Relaxed structures from a DFT study of interstitial C in InSb (F-43m)

They can include metastable forms and reference structures, such as a clean host or a free molecule. Learned potentials proposed many of the starting structures, and made any amorphous part.

A periodic cell (CIn27Sb27), relaxed in r2SCAN+rVV10 with forces of up to 0.24 eV/Å left:
55
Lattice="9.7811 0 -9.7811 0 9.7811 -9.7811 9.7811 9.7811 0" pbc="T T T"
Sb 11.314 11.417 -17.946
Sb 14.647 14.649 -17.858
Sb 17.934 17.869 -17.921
In 13.036 9.851 -16.355
In 16.253 19.274 -16.134
In 15.578 13.984 -15.238
Sb 18.408 14.345 -15.095
Sb 11.222 14.611 -14.75
Sb 11.477 8.16 -14.702
Sb 8.062 11.326 -14.666
Sb 14.519 11.456 -14.553
Sb 14.498 17.465 -14.512
C 15.243 15.564 -13.608
In 7.549 6.347 -13.22
In 9.806 9.765 -13.08
In 16.273 9.802 -13.051
In 12.661 12.889 -13.007
In 6.477 13.002 -13.019
In 13.083 19.388 -12.931
Sb 14.34 14.798 -11.79
Sb 17.882 11.531 -11.508
Sb 11.486 4.886 -11.411
Sb 14.685 8.136 -11.401
Sb 8.188 8.245 -11.358
Sb 4.882 11.354 -11.376
Sb 8.122 14.631 -11.405
Sb 11.197 17.97 -11.409
Sb 11.241 11.318 -11.248
In 16.135 13.22 -10.011
In 3.251 6.689 -9.903
In 9.818 6.522 -9.814
In 13.08 9.78 -9.757
In 19.388 9.874 -9.791
In 6.5 16.253 -9.76
In 3.259 12.995 -9.736
In 6.619 9.937 -9.632
In 9.645 13.007 -9.643
Sb 8.053 4.923 -8.272
Sb 11.621 14.594 -8.332
Sb 4.893 8.212 -8.189
Sb 11.317 8.25 -8.176
Sb 14.814 11.335 -8.168
Sb 7.926 11.704 -7.867
In 0.295 6.545 -6.755
In 12.805 6.473 -6.672
In 9.572 3.221 -6.602
In 6.485 6.541 -6.558
In 9.668 9.914 -6.595
In 13.13 12.944 -6.566
Sb 4.909 4.855 -4.929
Sb 8.098 8.201 -4.947
Sb 11.589 11.214 -4.934
In 0.251 3.122 -3.289
In 3.317 6.508 -3.292
In 9.669 6.506 -3.318

A periodic cell (CIn64Sb64), relaxed in r2SCAN+rVV10:
129
Lattice="-13.0415 0 13.0415 0 13.0415 13.0415 -13.0415 13.0415 0" pbc="T T T"
In -12.996 13.029 0.045
C -10.313 11.707 2.72
In -3.241 0.029 3.254
In -6.505 9.697 3.365
Sb -11.16 11.139 4.614
Sb -4.838 4.841 4.88
Sb -8.092 8.001 4.949
Sb -14.593 14.652 4.879
In -12.774 12.956 6.282
In -6.528 0.02 6.511
In -9.68 9.698 6.533
In -16.278 9.831 6.528
In -3.265 9.781 6.548
In -6.558 13.03 6.486
In -16.246 16.259 6.521
In -6.468 6.386 6.572
Sb -14.584 11.514 8.038
Sb -4.893 8.123 8.149
Sb -11.453 8.2 8.109
Sb -17.938 14.685 8.147
Sb -11.39 14.664 8.088
Sb -14.662 17.942 8.141
Sb -8.164 4.843 8.201
Sb -8.139 11.406 8.154
In -9.79 6.6 9.702
In -13.074 9.845 9.738
In -13.047 16.265 9.735
In -9.789 0.028 9.799
In -16.312 6.555 9.77
In -19.552 9.831 9.802
In -6.495 9.781 9.775
In -0.009 9.807 9.817
In -16.317 13.034 9.761
In -9.775 13.06 9.758
In -19.567 16.26 9.837
In -16.295 19.556 9.788
Sb -11.466 5.021 11.306
Sb -14.704 8.227 11.379
Sb -8.163 8.18 11.388
Sb -11.423 11.443 11.387
Sb -4.867 11.418 11.395
Sb -14.69 14.669 11.392
Sb -8.133 14.672 11.394
Sb -17.944 17.941 11.419
Sb -11.41 17.89 11.368
Sb -14.658 21.174 11.424
Sb -18.039 11.513 11.495
Sb -21.21 14.653 11.489
In -9.758 3.475 12.886
In -13.068 6.598 13.014
In -6.519 6.57 13.026
In -16.343 9.846 13.01
In -9.789 9.818 13.018
In -3.225 9.806 13.032
In -6.503 13.038 13.024
In -13.048 13.063 13.034
In -16.348 16.265 13.034
In -9.769 16.296 13.022
In -13.064 19.469 13.018
In -9.817 22.707 12.989
In -19.797 12.957 13.299
Sb -24.709 15.136 14.424
Sb -14.776 5.024 14.617
Sb -17.972 8.201 14.632
Sb -11.449 21.106 14.633
Sb -11.429 8.201 14.654
Sb -14.694 11.443 14.662
Sb -8.156 11.438 14.659
Sb -17.995 14.662 14.691
Sb -11.419 14.694 14.662
Sb -4.877 14.678 14.651
Sb -14.716 17.892 14.67
Sb -8.145 17.925 14.66
Sb -21.193 18.002 14.664
Sb -17.93 21.24 14.654
Sb -14.649 24.458 14.694
Sb -21.457 11.14 14.921
In -23.017 13.799 16.112
In -13.203 3.479 16.332
In -16.381 6.601 16.295
In -9.796 6.583 16.288
In -13.064 9.817 16.296
In -6.517 9.822 16.295
In -16.326 13.059 16.308
In -9.79 13.065 16.293
In -13.062 16.295 16.309
In -6.509 16.298 16.286
In -19.535 16.393 16.296
In -9.788 19.54 16.294
In -16.323 19.577 16.27
In -13.096 22.705 16.263
Sb -14.694 8.181 17.922
Sb -17.929 11.406 17.947
Sb -11.423 11.438 17.927
Sb -14.689 14.671 17.948
Sb -8.157 14.692 17.924
Sb -21.173 14.803 17.95
Sb -11.423 17.923 17.932
Sb -24.459 18.003 17.933
Sb -17.93 17.994 17.946
Sb -21.199 21.242 17.926
Sb -14.723 21.165 17.947
Sb -17.921 24.486 17.926
In -13.056 6.571 19.565
In -9.786 9.823 19.568
In -13.06 13.038 19.579
In -16.319 16.323 19.554
In -9.797 16.298 19.571
In -22.825 16.394 19.59
In -19.558 19.636 19.565
In -13.057 19.554 19.553
Sb -14.688 11.419 21.217
Sb -17.973 14.687 21.152
Sb -11.433 14.678 21.205
Sb -14.693 17.945 21.195
Sb -21.177 17.996 21.196
Sb -24.47 21.241 21.195
Sb -17.921 21.263 21.2
Sb -21.195 24.487 21.204
In -16.325 13.088 22.8
In -19.569 16.324 22.806
In -13.073 16.306 22.825
In -22.854 19.579 22.803
Sb -17.928 17.945 24.432
Sb -21.175 21.168 24.401
Sb -14.66 14.65 24.464
Sb -24.429 24.458 24.477
In -16.297 16.306 26.052
In -19.569 19.556 26.066

A periodic cell (CIn27Sb27, charge -1, atomic moments summing to 0.5 μB), relaxed in r2SCAN+rVV10 with forces of up to 0.22 eV/Å left:
55
Lattice="9.7811 0 -9.7811 0 9.7811 -9.7811 9.7811 9.7811 0" pbc="T T T"
In 10.091 10.093 -19.177
Sb 14.967 14.947 -18.103
Sb 18.064 18.115 -17.845
C 11.076 11.121 -17.486
Sb 12.545 12.686 -17.544
In 12.545 9.749 -16.397
In 9.664 12.437 -16.34
In 19.463 16.229 -16.278
Sb 14.518 11.341 -14.85
Sb 11.216 14.529 -14.845
Sb 17.854 14.578 -14.667
Sb 14.517 17.756 -14.707
Sb 11.249 8.076 -14.579
Sb 7.971 11.245 -14.527
In 12.96 13.035 -13.185
In 16.292 9.912 -13.094
In 16.238 16.243 -13.044
In 9.863 16.31 -13.045
In 9.644 9.661 -12.88
Sb 5.064 11.299 -11.614
Sb 11.492 4.908 -11.501
Sb 14.692 8.239 -11.459
Sb 11.363 11.402 -11.465
Sb 14.59 14.582 -11.45
Sb 8.192 14.735 -11.41
Sb 8.079 7.96 -11.271
Sb 18.039 11.382 -11.308
Sb 11.37 18.05 -11.291
In 13.007 9.799 -9.81
In 9.765 13.023 -9.791
In 16.315 13.051 -9.807
In 13.028 16.289 -9.829
In 9.827 6.343 -9.71
In 6.468 9.717 -9.723
Sb 11.389 8.131 -8.184
Sb 8.131 11.381 -8.166
Sb 14.663 11.397 -8.168
Sb 11.377 14.679 -8.161
Sb 4.724 8.188 -8.104
Sb 8.208 4.718 -8.045
In 12.96 6.324 -6.67
In 6.538 6.551 -6.566
In 6.426 13.035 -6.615
In 13.017 13.024 -6.553
In 9.756 9.745 -6.518
In 16.149 9.674 -6.474
Sb 4.868 4.921 -4.96
Sb 8.137 8.152 -4.853
Sb 11.399 11.397 -4.91
In 6.548 3.388 -3.305
In 3.299 6.586 -3.308
In 12.998 9.718 -3.29
In 0.003 3.243 -3.241
In 3.765 3.493 -0.43
In 6.783 6.848 -0.091

A periodic cell (CIn27Sb27, charge -2), relaxed in r2SCAN+rVV10 with forces of up to 0.21 eV/Å left:
55
Lattice="9.7811 0 -9.7811 0 9.7811 -9.7811 9.7811 9.7811 0" pbc="T T T"
In 13.115 13.088 -19.474
Sb 11.343 11.455 -17.973
Sb 17.896 18.051 -17.936
Sb 14.749 14.697 -17.785
In 15.522 13.885 -15.114
Sb 18.358 14.402 -15.114
Sb 7.877 11.232 -14.888
Sb 11.316 14.582 -14.764
Sb 11.41 8.138 -14.718
Sb 14.46 11.342 -14.536
Sb 14.756 17.32 -14.217
C 15.173 15.296 -13.377
In 9.624 9.768 -13.213
In 7.467 6.252 -13.128
In 12.59 12.773 -12.963
In 13.158 19.371 -12.993
Sb 17.905 11.589 -11.57
Sb 14.272 14.571 -11.609
Sb 8.122 14.601 -11.471
Sb 11.221 18.005 -11.487
Sb 11.502 4.915 -11.399
Sb 4.885 11.387 -11.378
Sb 8.201 8.198 -11.341
Sb 14.719 8.155 -11.344
Sb 11.113 11.178 -11.284
In 16.211 13.28 -10.01
In 19.426 9.919 -9.861
In 12.981 16.44 -9.943
In 9.929 6.618 -9.748
In 6.615 9.911 -9.66
In 13.14 9.914 -9.74
In 9.625 12.972 -9.687
In 6.613 16.268 -9.743
Sb 8.152 4.961 -8.264
Sb 11.507 14.648 -8.345
Sb 4.871 8.177 -8.227
Sb 14.858 11.576 -8.235
Sb 11.48 8.295 -8.095
Sb 7.917 11.677 -7.876
In 9.951 16.393 -6.817
In 6.508 6.548 -6.583
In 3.207 9.793 -6.609
In 9.723 9.939 -6.598
In 13.102 13.058 -6.619
In 9.588 3.198 -6.548
In 13.028 6.607 -6.497
In 15.745 9.395 -6.549
Sb 8.146 8.194 -4.959
Sb 4.902 4.911 -4.922
Sb 11.645 11.269 -4.943
In 0.27 3.187 -3.352
In 9.727 6.456 -3.35
In 6.496 3.17 -3.327
In 3.318 6.574 -3.266
In 6.52 9.774 -3.263

A periodic cell (CIn64Sb64), relaxed in r2SCAN+rVV10 with forces of up to 0.20 eV/Å left:
129
Lattice="-13.0415 0 13.0415 0 13.0415 13.0415 -13.0415 13.0415 0" pbc="T T T"
In -0.111 0.071 0.052
In -9.723 6.501 3.229
In -3.343 6.524 3.196
In -12.916 9.796 3.172
In -3.28 0.014 3.293
In -0.026 3.28 3.263
Sb -4.923 4.885 4.876
Sb -8.131 8.161 4.874
Sb -11.378 11.436 4.886
Sb -14.669 14.675 4.907
In -16.011 9.819 6.331
In -9.705 3.204 6.505
In -3.327 3.218 6.509
In -12.962 6.502 6.512
In -6.522 6.531 6.528
In -0.145 6.519 6.508
In -9.746 9.8 6.512
In -12.979 13.088 6.529
Sb -11.354 8.149 8.143
Sb -11.343 14.729 8.145
Sb -8.128 4.873 8.156
Sb -4.894 8.161 8.157
Sb -14.585 11.432 8.153
Sb -8.136 11.431 8.158
Sb -17.962 14.6 8.176
Sb -14.754 17.894 8.16
In -18.565 9.693 9.673
In -12.924 3.183 9.784
In -16.053 6.372 9.795
In -9.745 6.516 9.791
In -3.301 6.509 9.808
In -12.968 9.783 9.781
In -6.517 9.794 9.793
In -0.064 9.769 9.764
In -16.211 13.081 9.782
In -9.756 13.067 9.793
In -3.308 13.083 9.775
In -19.547 16.289 9.8
In -13.066 16.283 9.752
In -10.072 19.406 9.82
In -22.825 12.949 9.89
Sb -11.381 4.892 11.424
Sb -14.59 8.154 11.422
Sb -8.131 8.152 11.428
Sb -11.371 11.426 11.429
Sb -4.903 11.433 11.427
Sb -21.208 14.679 11.427
Sb -14.63 14.683 11.445
Sb -8.131 14.704 11.417
Sb -14.719 21.2 11.429
Sb -17.799 11.545 11.544
Sb -17.953 17.927 11.455
Sb -11.582 17.861 11.544
In -16.333 3.323 13.023
In -22.846 9.907 12.967
In -12.983 6.531 13.079
In -16.213 9.775 13.077
In -9.753 9.785 13.064
In -3.298 9.788 13.071
In -6.54 13.045 13.064
In -19.599 13.118 13.116
In -12.989 13.055 13.069
In -22.808 16.327 13.087
In -16.277 16.317 13.062
In -9.759 16.324 13.06
In -19.576 19.572 13.098
In -13.132 19.605 13.127
Sb -17.988 8.181 14.585
Sb -8.07 18.007 14.57
Sb -11.305 21.186 14.593
Sb -14.68 4.918 14.662
Sb -11.342 8.14 14.726
Sb -21.211 11.437 14.682
Sb -14.632 11.43 14.692
Sb -8.129 11.393 14.719
Sb -24.474 14.693 14.68
Sb -17.907 14.712 14.717
Sb -11.359 14.685 14.704
Sb -4.875 14.68 14.658
Sb -21.145 17.901 14.742
Sb -17.904 21.159 14.726
Sb -14.696 24.444 14.71
Sb -14.714 17.945 14.759
In -13.054 9.746 16.292
In -19.551 9.806 16.289
In -9.752 13.042 16.339
In -22.81 13.107 16.323
In -16.275 13.057 16.319
In -13.02 16.305 16.315
In -6.534 16.272 16.293
In -19.378 16.438 16.436
In -22.781 19.524 16.381
In -19.544 22.783 16.351
In -16.407 19.458 16.458
Sb -14.503 21.122 17.785
Sb -14.764 8.16 17.884
Sb -17.961 11.462 17.93
Sb -11.555 11.515 17.884
Sb -21.149 14.754 17.907
Sb -11.327 17.899 17.92
Sb -8.049 14.531 18.031
Sb -14.707 14.741 17.954
Sb -24.517 17.965 17.957
Sb -21.201 21.217 18.035
Sb -17.9 24.413 17.971
Sb -18.204 18.248 18.252
In -10.014 9.789 19.405
In -16.403 16.452 19.45
In -16.344 9.812 19.545
In -22.79 16.388 19.525
In -19.585 13.102 19.576
In -13.116 13.109 19.609
In -19.586 25.794 19.785
In -20.238 20.583 20.637
Sb -17.427 20.958 20.911
Sb -14.528 17.799 21.13
Sb -14.726 11.432 21.2
Sb -11.302 14.587 21.192
Sb -17.918 14.739 21.156
Sb -24.564 21.161 21.154
Sb -21.248 18.014 21.272
Sb -21.415 24.063 21.363
C -20.632 22.184 22.258
In -19.554 16.342 22.807
Sb -21.462 21.342 24.103
Sb -14.706 14.724 24.431
Sb -17.93 18.007 24.406
Sb -24.616 24.498 24.487
In -19.65 19.769 25.822

A periodic cell (CIn27Sb27), relaxed in DD-RSH-CAM with forces of up to 0.14 eV/Å left:
55
Lattice="9.7811 0 -9.7811 0 9.7811 -9.7811 9.7811 9.7811 0" pbc="T T T"
In 13.042 12.996 -19.512
Sb 11.312 11.419 -17.944
Sb 14.653 14.646 -17.857
Sb 17.93 17.872 -17.916
In 13.039 9.854 -16.354
In 16.24 19.27 -16.133
In 15.593 13.984 -15.248
Sb 18.418 14.336 -15.1
Sb 11.478 8.16 -14.7
Sb 8.054 11.321 -14.671
Sb 11.222 14.614 -14.749
Sb 14.531 11.461 -14.562
Sb 14.5 17.458 -14.51
C 15.26 15.563 -13.62
In 7.556 6.348 -13.228
In 9.806 9.766 -13.081
In 16.273 9.805 -13.051
In 12.671 12.891 -13.014
In 6.48 13 -13.017
In 13.08 19.392 -12.938
Sb 14.355 14.803 -11.804
Sb 17.882 11.529 -11.5
Sb 11.48 4.88 -11.411
Sb 14.689 8.138 -11.402
Sb 8.191 8.246 -11.354
Sb 4.885 11.351 -11.368
Sb 8.122 14.627 -11.394
Sb 11.202 17.968 -11.409
Sb 11.249 11.32 -11.253
In 16.13 13.217 -10.017
In 3.252 6.677 -9.901
In 9.817 6.518 -9.81
In 13.085 9.781 -9.756
In 19.388 9.868 -9.787
In 6.499 16.254 -9.755
In 6.632 9.95 -9.62
In 9.635 12.988 -9.634
Sb 8.046 4.916 -8.277
Sb 11.607 14.585 -8.328
Sb 4.896 8.217 -8.196
Sb 11.315 8.252 -8.178
Sb 14.822 11.337 -8.166
Sb 7.894 11.739 -7.835
In 0.289 6.543 -6.75
In 12.805 6.473 -6.674
In 9.568 3.22 -6.599
In 6.487 6.542 -6.561
In 9.652 9.924 -6.611
In 13.133 12.944 -6.569
Sb 4.911 4.855 -4.928
Sb 8.1 8.207 -4.948
Sb 11.578 11.218 -4.946
In 0.245 3.115 -3.289
In 3.316 6.506 -3.288
In 9.663 6.505 -3.313

A periodic cell (CIn27Sb27), relaxed in HSE06 with forces of up to 0.17 eV/Å left:
55
Lattice="9.7811 0 -9.7811 0 9.7811 -9.7811 9.7811 9.7811 0" pbc="T T T"
In 13.042 13.002 -19.512
In 16.277 16.256 -19.535
Sb 11.317 11.418 -17.945
Sb 14.637 14.663 -17.851
Sb 17.937 17.868 -17.922
In 13.037 9.856 -16.347
In 16.254 19.284 -16.148
In 15.585 13.994 -15.244
Sb 18.404 14.363 -15.062
Sb 11.478 8.159 -14.7
Sb 8.062 11.324 -14.667
Sb 11.213 14.617 -14.743
Sb 14.526 11.47 -14.557
Sb 14.491 17.469 -14.521
C 15.243 15.575 -13.617
In 7.537 6.362 -13.216
In 9.812 9.769 -13.081
In 16.267 9.806 -13.053
In 12.673 12.901 -13.019
In 6.48 13 -13.017
In 13.073 19.4 -12.943
Sb 14.356 14.793 -11.798
Sb 17.89 11.511 -11.501
Sb 11.482 4.882 -11.412
Sb 14.686 8.138 -11.402
Sb 8.214 8.241 -11.357
Sb 4.88 11.354 -11.372
Sb 8.116 14.63 -11.394
Sb 11.214 17.961 -11.413
Sb 11.261 11.325 -11.27
In 16.15 13.204 -10.012
In 3.248 6.667 -9.9
In 9.821 6.513 -9.805
In 13.074 9.775 -9.762
In 19.404 9.86 -9.788
In 9.654 12.995 -9.656
In 6.617 9.928 -9.639
Sb 8.051 4.917 -8.268
Sb 11.598 14.594 -8.317
Sb 4.884 8.212 -8.193
Sb 11.319 8.24 -8.178
Sb 14.795 11.337 -8.172
Sb 7.946 11.685 -7.889
In 0.281 6.541 -6.739
In 12.795 6.473 -6.664
In 9.577 3.218 -6.598
In 6.484 6.545 -6.561
In 9.669 9.902 -6.599
In 13.13 12.953 -6.566
Sb 4.914 4.857 -4.927
Sb 8.094 8.202 -4.942
Sb 11.573 11.231 -4.941
In 0.242 3.119 -3.284
In 3.317 6.507 -3.289
In 9.659 6.507 -3.308
